Compound  Symmetry  System  Method  Mean atomic volume [Å3/atom]  measured
PtMo  P-6m2  -  GGA-PBEsol  15.0  -
CuCrSe<sub>2</sub> (copper chromium diselenide)  R3m  under an applied pressure of 10 GPa  r²SCAN  17.3  CuCrSe2 (R3m) at ambient pressure: volume = 18.89 Å³/atom (diffraction)
Ca2OTe  I-42d  -  GGA-PBEsol  23.7  -
orthorhombic magnesium silicon nitride  -  under uniaxial strain of +1.2% in the [100] direction  GGA-PBEsol  10.7  -